Simulation summary

With DFT (PBEsol), we obtain for Fe<sub>6</sub>GaSn [P-6m2] (spin-paired calculation) a density of states within about 0.2 eV of the Fermi energy of 2.595 states/eV per atom and an energy relative to the ferromagnetically initialized state of 347.1 meV per Fe atom.

With MACE-MPA-0 (machine-learned potential), we obtain for ordered InTe<sub>0.5</sub>S<sub>0.5</sub> [Fmmm] a V/N of 31.2 Å³/atom.

Measurements on BaSe (cubic) at ambient pressure find a band gap of 3.6 eV (70 K, direct). Calculations on BaSe [P6<sub>3</sub>/mmc] (under a pressure of 0.5 GPa, starting symmetry P63/mmc) with HSEsol yield a calculated bandgap of 2.39 eV.

Experimentally, YNbO4 (M fergusonite (monoclinic), C2/c) has a highest zone-centre phonon of 815 cm⁻¹ (powder, Raman-active modes only, Raman spectroscopy). With DFT (PBEsol), we obtain for YNbO<sub>4</sub> [I-4m2] (remark: without LO-TO splitting) a highest optical phonon frequency at Γ of 688 1/cm.

Calculations on PtLiGe<sub>2</sub> [Pnnm] with DFT (PBEsol) yield a heat of formation of -0.40 eV/atom.

With DFT (PBE), we obtain for ordered LiCl<sub>0.75</sub>Br<sub>0.25</sub> [R-3m] (at p = 8 GPa) a unit cell dimension a of 3.498 angstrom, a c of 34.20 angstrom, a crystallographic density D<sub>x</sub> of 2.942 g/cm³, a mean nearest-neighbour (NN) spacing of 2.458 angstrom, a shortest bond length from Li to its first coordination sphere of 2.441 angstrom and a maximum distance from Li to its first-shell neighbors of 2.545 angstrom.

With PET-MAD-S 1.6 (machine-learned potential), we obtain for ordered Ga<sub>0.75</sub>Al<sub>0.25</sub>P<sub>0.5</sub>Sb<sub>0.5</sub> [Amm2] a V/N of 24.4 Å³/atom.

With rVV10, we obtain for OsIrSe<sub>4</sub> [P2/m] (at p = 1 GPa) a calculated bandgap of 0.00 eV.

Measurements on HfSi (Pnma) find a = 6.889, b = 3.772, c = 5.223 Å (diffraction, on the paper's own axes) and a density of 10.27 g/cm³ (FeB type). Calculations on FeB-type HfSi with DFT (PBEsol) yield a unit cell dimension a of 6.838 angstrom, a lattice parameter b of 3.766 angstrom, a c of 5.212 angstrom, a crystallographic density D<sub>x</sub> of 10.22 g/cm³, a mean nearest-neighbour (NN) spacing of 2.573 angstrom and a shortest bond length from Si to its first coordination sphere of 2.455 angstrom.

Calculations on SnSi2 [Fm-3m] with MACE-MPA-0 (machine-learned potential) yield a total energy with respect to the P3m1 structure of 594.6 meV/atom.

With SevenNet-l3i5 (machine-learned potential), we obtain for ordered InGa<sub>0.5</sub>Al<sub>0.5</sub>Se<sub>3</sub> [R3] (+2.25% strain along the [0001] axis, no transverse cell relaxation) an E<sub>strained</sub> − E<sub>unstrained</sub> of 3.410 meV/atom and an axial stress under uniaxial loading (tensile positive) of 1.968 GPa.

With DFT (PBE), we obtain for AlPb<sub>2</sub>TaO<sub>6</sub> [Pmm2] a calculated bandgap of 1.58 eV.

With TPSS, we obtain for MnTe [P6<sub>3</sub>/mmc] ((0001)-plane biaxial strain: +3.6%, cell clamped out of plane) a total magnetic moment per atom of 0.00 μB/atom.

Calculations on YAlN<sub>2</sub> [Pmmn] with DFT (PBE) yield a directional harmonic mean hole mass ⟨1/m<sub>h</sub>*⟩⁻¹ of 0.423 m₀.

Measurements on unstrained GeO2 (P42/mnm) find a volume of 9.22 Å³/atom (diffraction). With DFT (PBE), we obtain for rutile GeO2 [P42/mnm] (+1.6% uniaxial strain along [100]) a V/N of 9.8 Å³/atom.

Calculations on Sn<sub>5</sub>MgO<sub>6</sub> [P4mm] with DFT-LDA yield a V/N of 16.9 Å³/atom.

In the lab, GaN (P63mc) shows an electronic permittivity of 5.47 (wurtzite, 300 K) and a refractive index of 2.29 (wurtzite, at 1240 nm). With DFT (PBEsol), we obtain for GaN a lowest zone-center optical phonon frequency (negative if imaginary) of 136.2 1/cm, a mean high-frequency relative permittivity of 5.852 and a mean long-wavelength refractive index of 2.419.

With DFT (PBE), we obtain for ordered PbHf<sub>0.5</sub>Ti<sub>0.5</sub>O<sub>3</sub> [P4mm] (under biaxial strain of +1.6% in the (001) plane) a directional harmonic mean hole mass ⟨1/m<sub>h</sub>*⟩⁻¹ of 0.583 m₀, an E<sub>strained</sub> − E<sub>unstrained</sub> of 3.374 meV/atom and a ⟨σ<sub>∥</sub>⟩ (tension positive) of 2.663 GPa.

With DFT-LDA, we obtain for NiO2 [R-3m] (started as R-3m) a total energy with respect to the I4/m structure of -11.84 meV/atom.

With DFT (PBEsol), we obtain for Sr<sub>3</sub>HfZr<sub>2</sub>O<sub>9</sub> [Cmmm] (remark: doubtful) a directional harmonic mean hole mass ⟨1/m<sub>h</sub>*⟩⁻¹ of 1.227 m₀.

Calculations on a sheet of ordered W<sub>0.5</sub>Mo<sub>0.5</sub>Te<sub>2</sub> with r2SCAN meta-GGA yield an IP of 4.95 eV.

Calculations on Fe<sub>3</sub>Co<sub>2</sub>Ni [P4/mmm] (under biaxial strain of -1% in the (100) plane) with DFT (PBE) yield a V/N of 11.6 Å³/atom.

With DFT-LDA, we obtain for Ru<sub>4</sub>Ir<sub>3</sub> [P3m1] (under uniaxial strain of +1.5% in the [11-20] direction) a calculated bandgap of 0.00 eV.

With WC, we obtain for NiAs-type AuSn (under uniaxial strain of +2% in the [11-20] direction) a density of states within about 0.2 eV of the Fermi energy of 0.328 states/eV per atom and a mean magnitude of the group velocity on the Fermi surface of 11.46 10⁵ m/s.